Simulation summary

PET-OMat-S (machine-learned potential) predicts that AgI2Tl (I4/mcm) (under 1 GPa) has an average volume per atom of 33.7 Å³ per atom. In experiments on AgI2Tl (I4/mcm) at ambient pressure, the volume is 33.30 Å³/atom (diffraction).
HSE gives Ni2ScTi (P4/mmm) an electronic DOS in a window of about ±0.2 eV centered on the Fermi energy of 0.640 states/eV per atom and a mean Fermi velocity ⟨v_F⟩ of 4.493 10⁵ m/s.